[r²SCAN] lanthanum cobalt manganese oxide (space group #14): net magnetic moment μ = 0.6 μB/atom [experiment: saturation moment per atom = 0.568 μB (powder, 5 K, vibrating-sample magnetometry at 5 T)]
[HSE06] Cl4F2Rb2V(110) surface (space group #12), 22.4 Å film: net magnetic moment μ = 0.1 μB/atom
[r²SCAN] BiGdS3 (space group #8): net magnetic moment μ = 1.4 μB/atom
[optPBE-vdW] CoMnSiV(110) surface (space group #216), 5.9 Å film: net magnetic moment μ = 0.1 μB/atom
[r²SCAN] HfO8Ti2V, slab cut parallel to the (001) plane, about 10 Å thick (on the ordered crystal's own axes), with Se for the outermost O: net magnetic moment μ = 0.1 μB/atom
[PBEsol] FePd4Pt4(110) surface (space group #139), 17.4 Å film: net magnetic moment μ = 0.6 μB/atom
[HSE06] Co4FeNi7(001) surface (space group #2), 18.0 Å film: net magnetic moment μ = 1.4 μB/atom
[SCAN] Al4CdMnO8 (space group #216): net magnetic moment μ = 0.4 μB/atom
[HSE06] CuTa2O6 (space group P-1), (100) surface, 7.3 Å film (remark: not the ground state): net magnetic moment μ = 0.1 μB/atom
[PBEsol] Sr2CoOsO6 (space group I4/m), (100) surface, 11.0 Å film (remark: doubtful): net magnetic moment μ = 0.3 μB/atom
[r2SCAN+rVV10] Br4MnPb (space group #10), isolated sheet, 2 layers: net magnetic moment μ = 0.8 μB/atom
[GAM] CoPt3Ni2Cu2Al8 (space group I4mm): net magnetic moment μ = 0.1 μB/atom
[PBEsol+U+SOC] CrPO5 (space group P4/n), sheet, 1 layer: net magnetic moment μ = 0.1 μB/atom
[r²SCAN] AgBr3Cl3CsRu (space group #1): net magnetic moment μ = 0.2 μB/atom
[PBEsol] Co4Ni5 (space group #139): net magnetic moment μ = 1.1 μB/atom
[r²SCAN] Co4FeNi8(110) surface (space group #12), 9.5 Å film: net magnetic moment μ = 1.3 μB/atom
[PBEsol] AgCrTe2(11-20) surface (space group #166), 3.9 Å film: net magnetic moment μ = 0.8 μB/atom
[EV93] NiCu (space group R-3m), (10-11) surface, 8.5 Å film: net magnetic moment μ = 0.3 μB/atom
[PBEsol] CoPd5(100) surface (space group #65), 7.6 Å film: net magnetic moment μ = 0.7 μB/atom
[r2SCAN+rVV10] Co3Mn4Rh(100) surface (space group #139), 10.1 Å film: net magnetic moment μ = 2.4 μB/atom
[HSE06] Mn3Sn, slab cut parallel to the (10-10) plane, about 9 Å thick, with Pt for the outermost Sn: net magnetic moment μ = 3.0 μB/atom
[HSEsol] Zr3CoAl3Sn2 (space group P-62m): net magnetic moment μ = 0.2 μB/atom
[SCAN+rVV10] CaFeSn3 (space group #107): net magnetic moment μ = 0.3 μB/atom
[PBEsol] RuNi4 (space group Immm), (010) surface, 5.3 Å film: net magnetic moment μ = 0.4 μB/atom
[HISS] CoF6Rh(11-20) surface (space group #148), 9.9 Å film: net magnetic moment μ = 0.5 μB/atom
[HISS] Bi2Li3Sm (space group #164): net magnetic moment μ = 0.8 μB/atom
[PBEsol] Ti2Co (space group I4/mmm), (001) surface, 9.5 Å film (remark: doubtful): net magnetic moment μ = 0.0 μB/atom
[HSEsol] MnNaO4Rb2(010) surface (space group #11), 11.9 Å film: net magnetic moment μ = 0.2 μB/atom
[HSE06+D3(BJ)] Sr2FeO3Br (space group P4/nmm): net magnetic moment μ = 0.7 μB/atom
[HSE06] CoNiPd(100) surface (space group #12), 21.3 Å film: net magnetic moment μ = 1.1 μB/atom
[PBEsol] rock-salt neptunium monosulfide(001) surface, 13.5 Å film: net magnetic moment μ = 2.0 μB/atom
[PBEsol] HfRuFeGa (space group F-43m), (110) surface, 4.3 Å film: net magnetic moment μ = 0.4 μB/atom